First-principles data

| compound | space group | system | measured | method | remark | result |
|---|---|---|---|---|---|---|
| Ta$_2$NbSi$_3$C$_6$ | P3m1 | Ge$_\text{C}$ (site 6 of 6), 1 in 24 | - | r2SCAN+SOC | - | density of states within about 0.4 eV of the Fermi energy 0.211 states/eV per atom |
| Sc$_4$PdNi$_2$Cu | R$\bar{3}$m | Zn$_\text{Pd}$, 1 in 4 | - | vdW-DF3-opt1 | doubtful: it includes the strain energy of another functional's geometry | substitutional energy 1.07 eV |
| Pb$_2$Sn$_2$HgS$_5$ | Cm | - | - | r²SCAN | - | electron effective mass m* 0.31 m₀ |
| LaCo$_2$As$_2$ | I4/mmm | - | a = 4.054 Å (295 K, powder X-ray diffraction) | PBEsol | - | cell parameter a 4.035 Å; lattice parameter c 10.24 Å; mass density 8.103 g/cc; mean distance to the closest neighbouring atom 2.496 Å; shortest interatomic distance 2.325 Å |
| Nb$_2$WS$_5$Se | Cm | neutral V$_\text{Nb}$, 36-atom cell | - | r²SCAN | - | density of states within about 0.4 eV of the Fermi energy 0.528 states/eV per atom |
| MoCoP | Pnma | - | - | r²SCAN | - | cell parameter a 5.775 Å; unit-cell parameter b 3.716 Å; lattice parameter c 6.671 Å; mass density 8.624 g/cc; mean distance to the closest neighbouring atom 2.238 Å; shortest interatomic distance 2.181 Å |
| Cu$_2$Al$_2$STe$_3$ | C2 | Cl$_\text{S}$, 1 in 4 | - | r2SCAN+D4 | doubtful: it includes the strain energy of another functional's geometry | substitutional energy 2.04 eV |
| Mg3Se2Te | Cc | Sb substituting for Se (site 1 of 2), 1 in 16 | - | SOGGA | - | net μ$_{spin}$ per cell 1 Bohr magnetons; maximum local spin moment 0.239 Bohr magnetons |
| TiMo$_4$S$_8$Se$_2$ | - | 2D sheet | - | r²SCAN | doubtful | ionisation energy 5.89 eV |
| ScCrO3 | Pnma | - | ordered moment = 2.7 μB (for Cr, at 1.5 K, by neutron diffraction, on a powder) | HISS | not the ground state | maximum local spin moment 2.581 Bohr magnetons |
| LiBa$_2$ReN$_4$ | P2$_1$/m | - | - | HISS | - | calculated largest energy gap near the Fermi level 3.294 eV; calculated HOMO-LUMO energy gap ΔE$_{HL}$ 3.294 eV |
| CsRbIn$_2$O$_2$ | Cm | - | - | LDA | - | V/N 24.4 Å³/atom |
| bcc Sr | - | (111) surface plane, 10.8 Å film | - | r²SCAN | - | mean distance to the closest neighbouring atom 4.035 Å; slab thickness d between the centres of the outermost atoms 9.628 Å; shortest interatomic distance 4.013 Å |
| ordered Ta$_{0.375}$Nb$_{0.625}$ | P4/mmm | neutral V$_\text{Nb}$ (site 3 of 3), 32-atom cell | - | HSE06 | - | density of states within about 0.4 eV of the Fermi energy 1.113 states/eV per atom |
| Y$_2$GaSi$_2$ | P4/mbm | neutral V$_\text{Ga}$, 30-atom cell | - | PBEsol | - | density of states within about 0.4 eV of the Fermi energy 0.360 states/eV per atom |
| CaRh6Ge3Sb | P-6m2 | Sn substituting for Ge, 1 in 9 | - | r2SCAN+rVV10+SOC | - | density of states within about 0.4 eV of the Fermi energy 0.389 states/eV per atom |